{"formula": "MoO3", "sg": "P4/ncc", "expt.": "MoO3 (Pnma): volume 12.69 Å³/atom (diffraction)", "xc": "r2SCAN", "volume [Å³/atom]": 13.6}
{"formula": "monoclinic TiNb2N3", "sg": "Cm", "xc": "r2SCAN", "mean distance from the Ti site to its 6 nearest neighbours [Å]": 2.194}
{"formula": "Ag2Cu3Al2", "sg": "C2/m", "xc": "optB88-vdW", "density of states within about 0.2 eV of the Fermi level [states/eV per atom]": 0.255}
{"formula": "tetragonal MgSrZnN2", "sg": "I4mm", "xc": "PBEsol", "volume [Å³/atom]": 16.0}
{"formula": "FeNbF6", "sg": "Fm-3m", "case": "-1% biaxial strain in the (001) plane", "xc": "r2SCAN", "remark": "doubtful: the run may have ended in a false, metastable or unconverged electronic or spin state; without LO-TO splitting", "highest zone-center phonon frequency [cm-1]": 581}
{"formula": "monoclinic ZrS2", "sg": "P2_1/m", "xc": "r2SCAN", "shear modulus (Hill average) [GPa]": 40.24, "Young's modulus (Hill average) [GPa]": 103.6, "Poisson's ratio (Hill average)": 0.287, "longitudinal speed of sound in a polycrystal [km/s]": 5.674, "transverse speed of sound in a polycrystal [km/s]": 3.099}
{"formula": "tetragonal Co3CuAl2", "sg": "P4mm", "case": "+3% isotropic strain within the (001) plane", "xc": "AM05", "density of states within about 0.2 eV of the Fermi level [states/eV per atom]": 0.790, "spin polarisation near the Fermi level [%]": -33.31, "largest spin moment on one atom [μB]": 1.320, "energy relative to the unstrained cell [meV/atom]": 9.788, "mean in-plane stress, positive in tension [GPa]": 4.299}
{"formula": "tetragonal Ca4PBiO", "sg": "I4mm", "xc": "SevenNet-0 (machine-learned potential)", "elastic constant C44 [GPa]": 21.72, "Poisson's ratio (Hill average)": 0.282, "longitudinal speed of sound in a polycrystal [km/s]": 4.507, "transverse speed of sound in a polycrystal [km/s]": 2.482, "elastic Debye temperature [K]": 282.0}
{"formula": "cubic HfTaNbAu", "sg": "F-43m", "xc": "HSEsol+SOC", "density of states within about 0.2 eV of the Fermi level [states/eV per atom]": 0.736, "mean Fermi velocity [10⁵ m/s]": 3.855}
{"formula": "LaAuCdSb2", "sg": "P3m1", "xc": "vdW-DF3-opt2", "volume [Å³/atom]": 29.6}
{"formula": "NbTiAl", "sg": "Imma", "xc": "PET-OMat-S (machine-learned potential)", "remark": "without LO-TO splitting", "highest zone-center phonon frequency [cm-1]": 482}
{"formula": "TiCo2Al2", "sg": "I4/mmm", "xc": "HSE06", "net magnetic moment [μB/atom]": 0.60}
{"formula": "hexagonal Nb4Au3", "sg": "P6/mmm", "xc": "HSE06", "shear modulus (Hill average) [GPa]": 65.50, "Young's modulus (Hill average) [GPa]": 176.3, "elastic constant C11 [GPa]": 275.1, "elastic constant C12 [GPa]": 188.4, "elastic constant C13 [GPa]": 116.8, "elastic constant C33 [GPa]": 321.2}
{"formula": "orthorhombic CsMgAgS2", "sg": "Cmme", "xc": "LDA", "remark": "doubtful: it includes the strain energy of another functional's geometry", "formation energy [eV/atom]": -1.08}
{"formula": "rhombohedral ordered GaP0.875As0.125", "sg": "R3m", "xc": "r2SCAN", "remark": "without LO-TO splitting", "highest zone-center phonon frequency [cm-1]": 392}
{"formula": "tetragonal Ta2Si", "sg": "I4/mcm", "case": "-1.2% isotropic strain within the (110) plane", "expt.": "unstrained Ta2Si (C16, I4/mcm): density 13.5 g/cm³; unstrained Ta2Si (tetragonal, I4/mcm): a = 6.1 Å", "xc": "r2SCAN", "lattice constant a [Å]": 6.162, "lattice constant c [Å]": 4.983, "density [g/cm³]": 13.70, "mean distance to the nearest neighbour [Å]": 2.578, "shortest distance from Ta to its first shell of neighbours [Å]": 2.607, "longest distance from Ta to its first shell of neighbours [Å]": 3.292}
{"formula": "tetragonal Ag2ScBO4", "sg": "I-4", "xc": "PBEsol", "shear modulus (Hill average) [GPa]": 10.69, "Young's modulus (Hill average) [GPa]": 31.26, "elastic constant C11 [GPa]": 160.7, "elastic constant C12 [GPa]": 124.8, "elastic constant C13 [GPa]": 123.0}
{"formula": "cubic Si", "sg": "Ia-3", "case": "+1% isotropic strain within the (110) plane", "expt.": "Si (Si-III (gamma), cubic, Ia-3): density 2.559 g/cm³ (metastable, after pressure release)", "xc": "r2SCAN", "density [g/cm³]": 2.506, "mean distance to the nearest neighbour [Å]": 2.321, "shortest distance from Si to its first shell of neighbours [Å]": 2.320, "longest distance from Si to its first shell of neighbours [Å]": 2.412, "strain normal to the (110) plane [%]": -0.431}
{"formula": "monoclinic ordered Zn0.25Hg0.75S0.5Se0.5", "sg": "C2", "xc": "r2SCAN", "density [g/cm³]": 7.137, "mean distance to the nearest neighbour [Å]": 2.456, "lattice constant a [Å]": 13.15, "lattice constant b [Å]": 5.925, "lattice constant c [Å]": 5.919, "β of the conventional cell [°]": 116.2}
{"formula": "Sr4P2ClBr", "sg": "P2/m", "xc": "PET-OMAD-S+D3(BJ) (machine-learned potential)", "remark": "without LO-TO splitting", "highest zone-center phonon frequency [cm-1]": 271}
{"formula": "rhombohedral MgGa2SnO6", "sg": "R3", "xc": "r2SCAN+D3(BJ)", "lowest optical phonon at the zone centre (negative if imaginary) [cm⁻¹]": 164.7, "mean electronic relative permittivity": 3.836, "long-wavelength refractive index (mean over directions)": 1.959, "birefringence (extraordinary less ordinary index)": -0.034}
{"formula": "Ba2HgAuAs2", "sg": "P-6m2", "xc": "SevenNet-0 (machine-learned potential)", "formation energy [eV/atom]": -0.86}
{"formula": "monoclinic Mg4BiAsN6", "sg": "Cm", "xc": "PBEsol", "formation energy [eV/atom]": -0.34}
{"formula": "InS", "sg": "Pnnm", "case": "-1.5% biaxial strain in the (010) plane", "expt.": "unstrained InS (Pnnm): smallest direct gap 2.45 eV (single crystal, 290 K, electroreflectance)", "xc": "LDA", "remark": "doubtful: it relaxed to a cell whose proportions differ from the given one's by over 8%", "calculated smallest direct gap [eV]": 1.446}